Simulation summary

In experiments on Ta (Im-3m) at ambient pressure, the volume is 18.01 Å³/atom (diffraction). Calculations on body-centered cubic Ta (at a pressure of 8 GPa) with SevenNet-0 (machine-learned potential) yield an average volume per atom of 17.6 Å3/atom.
With PET-OMat-S+D3(BJ) (machine-learned potential), we obtain for AlGaAsP [Pmm2] (at a pressure of 3 GPa) an average volume per atom of 20.7 Å3/atom.
Calculations on GeSi3C3Sn [R3m] with vdW-DF-cx yield an average volume per atom of 14.3 Å3/atom.
Calculations on MnSi2 [I4/mmm] with r²SCAN yield an average volume per atom of 11.6 Å3/atom.
With MACE-MPA-0 (machine-learned potential), we obtain for CoFe2MnGe2 [P3m1] an average volume per atom of 12.0 Å3/atom.
With GGA-PBEsol, we obtain for PdAuAgBi [R-3m] (at 5 GPa) an average volume per atom of 18.0 Å3/atom.
Calculations on IrScKO4 [I4mm] with GGA-PBEsol yield an average volume per atom of 12.4 Å3/atom.
As measured, ZrO2 (Fm-3m) has a volume of 10.99 Å³/atom (diffraction). With LDA, we obtain for cubic ZrO2 an average volume per atom of 10.6 Å3/atom.
With GGA-PBEsol, we obtain for MgCdZn2O4 [P3m1] (+2.25% uniaxial strain along [11-20]) an average volume per atom of 12.9 Å3/atom.
Calculations on CoSbO4 [I-4m2] (under biaxial strain of -1.6% in the (100) plane) with GGA-PBEsol yield an average volume per atom of 11.7 Å3/atom.
With PBE+D3(BJ), we obtain for Al2NP [R3m] (under uniaxial strain of +1% in the [11-20] direction) an average volume per atom of 14.9 Å3/atom.
Calculations on Cs2PbSnI6 [P4/mmm] with PET-MAD-S 1.6 (machine-learned potential) yield an average volume per atom of 49.7 Å3/atom.
Calculations on W3Ta2CN4 [P-6m2] (under biaxial strain of +1% in the (11-20) plane) with PET-OMat-S (machine-learned potential) yield an average volume per atom of 10.9 Å3/atom.
With MACE-MPA-0+D3(BJ) (machine-learned potential), we obtain for HfZr3O8 [Pmm2] (-3% biaxial strain in the (001) plane) an average volume per atom of 10.9 Å3/atom.
Experimentally, unstrained ZrBaO3 (Pm-3m) has a volume of 14.73 Å³/atom (diffraction). With LDA, we obtain for cubic perovskite ZrBaO3 (under biaxial strain of +1.6% in the (110) plane) an average volume per atom of 14.6 Å3/atom.
Calculations on TaNb2TiO8 [Pm] (under biaxial strain of +1.6% in the (010) plane) with SevenNet-l3i5 (machine-learned potential) yield an average volume per atom of 12.1 Å3/atom.
With rev-vdW-DF2, we obtain for GaInAsCl [P3m1] an average volume per atom of 27.4 Å3/atom.
Calculations on Mo6C5 [C2/m] (under biaxial strain of +0.8% in the (001) plane) with GGA-PBE yield an average volume per atom of 11.5 Å3/atom.
With PET-MAD-S 1.6 (machine-learned potential), we obtain for Pd2GeBi [Cm] an average volume per atom of 19.5 Å3/atom.
Calculations on NaCuH2S2 [Pccm] (-1% biaxial strain in the (010) plane) with r²SCAN yield an average volume per atom of 16.1 Å3/atom.
With r²SCAN+D4, we obtain for CuInBr4 [P2/m] an average volume per atom of 26.9 Å3/atom.
With GGA-PBEsol, we obtain for alpha-AlTi3C2 (under biaxial strain of -1% in the (0001) plane) an average volume per atom of 12.2 Å3/atom.
In experiments on PbCsF3 (Pm-3m), the volume is 22.12 Å³/atom (diffraction). Calculations on cubic perovskite PbCsF3 with PET-MAD-S 1.6 (machine-learned potential) yield an average volume per atom of 22.5 Å3/atom.
Calculations on GaInPAs [P-4m2] (under biaxial strain of +1.5% in the (001) plane) with GFN1-xTB (tight binding) yield an average volume per atom of 24.8 Å3/atom.